Computed values

With optB86b-vdW, we obtain for AuPd6Fe (space group P4/mmm) a calculated bandgap of 0.00 eV. With PBEsol, we obtain for Mg3BeSeTe3 (space group Amm2) an E_f of -0.77 eV atom⁻¹. With r²SCAN, we obtain for Bi2LaLi2Na (space group P-3m1) (remark: without LO-TO splitting) a highest optical phonon frequency at Γ of 328 cm⁻¹. With r²SCAN, we obtain for Pt4Mo (space group I4/m) ((001) in-plane biaxial strain of +2.4%, no out-of-plane cell relaxation) a density of electronic states g(E) within roughly 0.2 eV on either side of the Fermi level of 0.931 states/eV per atom, a strain energy of 31.37 meV per atom and an average in-plane stress (σ_xx + σ_yy)/2 (tensile > 0) of 12.87 GPa. Calculations on Zr2Si (space group I4/mcm) with LDA yield a density of electronic states g(E) within roughly 0.2 eV on either side of the Fermi level of 0.548 states/eV per atom. Calculations on Cr2B (space group Fddd) (+3.6% (001) biaxial strain) with SevenNet-l3i5 (machine-learned potential) yield a strain energy of 37.71 meV per atom and an average in-plane stress (σ_xx + σ_yy)/2 (tensile > 0) of 16.81 GPa. With SevenNet-l3i5 (machine-learned potential), we obtain for La2Mn3ZnSn4 (space group P-4m2) (remark: not the ground state) an E_f of -0.29 eV atom⁻¹. With rev-vdW-DF2, we obtain for SnAt2 (space group P63mc) a directionally averaged hole effective mass (harmonic mean) of 0.411 m_0. With r²SCAN, we obtain for Nb2Ta2SiC2 (space group R3m) (ordered, space group R3m, 29% unlike pairs) a ρ_calc of 10.15 g/cc, an average nearest-neighbor distance of 2.261 angstrom, a length of lattice vector a of 3.120 angstrom and a c-axis length of 69.81 angstrom. With HSE06, we obtain for Ba2IrZnO6 (space group Fm-3m) (remark: doubtful: it includes the strain energy of another functional's geometry) an E_f of -1.79 eV atom⁻¹. Calculations on MoAu7 (space group P-6m2) with PBEsol yield an E_f of 0.20 eV atom⁻¹. With LDA, we obtain for Mg2In2Se3Te2 (space group P-3m1) (remark: doubtful: it includes the strain energy of another functional's geometry) an E_f of -0.73 eV atom⁻¹. With PBEsol, we obtain for BiO2 (space group C2/c) (-3% (100) biaxial strain) a V/N of 13.6 A^3/atom. Measurements on unstrained BiO2 (C2/c) find a volume of 13.98 Å³/atom (diffraction). With WC+SOC, we obtain for Au2In2Sb (space group P-3m1) (remark: doubtful: the k-mesh, or the interpolation on it, may be too coarse) a density of electronic states g(E) within roughly 0.2 eV on either side of the Fermi level of 0.388 states/eV per atom. Calculations on InBPSb (space group P3m1) with BEEF-vdW yield a compression modulus of 67 GPa. With MS0, we obtain for Mg2AsBiO6 (space group R3) a V/N of 11.4 A^3/atom.